DFT-PBE gives NbTaK₂O₆ (R3m) an average ε_∞ of 5.287, an isotropically averaged refractive index n(λ → ∞) of 2.299 and an optical birefringence (extraordinary minus ordinary) of -0.071. In the lab, KTa0.5Nb0.5O3 (alloy) shows a refractive index of 2.275 (film, at 488 nm).
DFT-PBEsol gives MgNaP (Cmc2₁) (remark: doubtful) an average ε_∞ of 7.373 and an isotropically averaged refractive index n(λ → ∞) of 2.715.
DFT-PBEsol predicts that chalcopyrite copper aluminum disulfide has an average ε_∞ of 6.826 and an isotropically averaged refractive index n(λ → ∞) of 2.613. Measurements on CuAlS2 (I-42d) find a refractive index of 2.4 (chalcopyrite).
DFT-PBE gives Li8Se3S (Pm-3m) an average ε_∞ of 4.204, an isotropically averaged refractive index n(λ → ∞) of 2.050 and an optical birefringence (extraordinary minus ordinary) of 0.000.
DFT-PBEsol gives TiZrSr₂O₆ (P4/m) an average ε_∞ of 5.418, an isotropically averaged refractive index n(λ → ∞) of 2.328 and an optical birefringence (extraordinary minus ordinary) of 0.019.
DFT-PBEsol gives ScGaO3 (R3c) an average ε_∞ of 4.691, an isotropically averaged refractive index n(λ → ∞) of 2.166 and an optical birefringence (extraordinary minus ordinary) of -0.052.
DFT-PBEsol predicts that GaIn₃C₆N₁₂ (R3) has an average ε_∞ of 4.284, an isotropically averaged refractive index n(λ → ∞) of 2.070 and an optical birefringence (extraordinary minus ordinary) of 0.665.
DFT-PBEsol predicts that fluorite-type strontium chloride has an average ε_∞ of 3.018, an isotropically averaged refractive index n(λ → ∞) of 1.737 and an optical birefringence (extraordinary minus ordinary) of 0.000. Experiment gives SrCl2 (Fm-3m) an electronic permittivity of 2.86 (single crystal, 300 K, from classical oscillator fit to measured reflectivity, far-infrared reflectivity) and a refractive index of 1.65 (at 589 nm).
DFT-PBE predicts that cadmium zirconate (R32) has an average ε_∞ of 5.004, an isotropically averaged refractive index n(λ → ∞) of 2.237 and an optical birefringence (extraordinary minus ordinary) of -0.072.
DFT-PBEsol predicts that bismuth oxide iodide (Pnma) has an average ε_∞ of 8.203 and an isotropically averaged refractive index n(λ → ∞) of 2.864.
DFT-PBE gives ordered Al₀.₅In₁.₅O₃ (R3) an average ε_∞ of 4.664 and an isotropically averaged refractive index n(λ → ∞) of 2.160.
DFT-PBE predicts that sodium orthoantimonate (P2/c) has an average ε_∞ of 3.262 and an isotropically averaged refractive index n(λ → ∞) of 1.806.
DFT-PBE gives LiNa₂N₃O₆ (Imm2) an average ε_∞ of 2.323 and an isotropically averaged refractive index n(λ → ∞) of 1.524.
DFT-PBEsol gives Cd2P3Cl (C2/c) (remark: doubtful: differences from other cells or methods may come from unequal k-meshes, smearings or other settings) an average ε_∞ of 8.886 and an isotropically averaged refractive index n(λ → ∞) of 2.981.
DFT-PBEsol predicts that tin dioxide (P6₂22) has an average ε_∞ of 3.056. In experiments on SnO2 (P42/mnm), the electronic permittivity is 4.05 (average over crystal directions).
DFT (LDA) gives Th₂SiGeO₈ (I4̄m2) an average ε_∞ of 3.864, an isotropically averaged refractive index n(λ → ∞) of 1.966 and an optical birefringence (extraordinary minus ordinary) of 0.068.
DFT-PBE predicts that Bi₃Co₄Zr₄Sb (P4̄3m) (remark: doubtful) has an average ε_∞ of 20.25 and an isotropically averaged refractive index n(λ → ∞) of 4.500.
DFT-PBEsol predicts that ZrSiC₂ (P6₃mc) (remark: doubtful) has an average ε_∞ of 18.09.
DFT-PBE predicts that HfZnO₃ (R3c) has an average ε_∞ of 4.723, an isotropically averaged refractive index n(λ → ∞) of 2.173 and an optical birefringence (extraordinary minus ordinary) of -0.028.
DFT-PBEsol gives thortveitite-type cadmium pyrovanadate an average ε_∞ of 4.765 and an isotropically averaged refractive index n(λ → ∞) of 2.183.
DFT-PBEsol gives SnGeSi2O8 (Pmmm) an average ε_∞ of 3.991 and an isotropically averaged refractive index n(λ → ∞) of 1.998.
DFT-PBEsol predicts that ordered Sn₀.₇₅Ge₀.₂₅O₂ (P2) (remark: doubtful) has an average ε_∞ of 4.822 and an isotropically averaged refractive index n(λ → ∞) of 2.196.
DFT (LDA) predicts that Zn4Te3Se (P-43m) (remark: doubtful) has an average ε_∞ of 9.183.
DFT-PBEsol predicts that Th₄O₄SeS₃ (I4mm) (remark: doubtful) has an average ε_∞ of 7.823 and an isotropically averaged refractive index n(λ → ∞) of 2.797.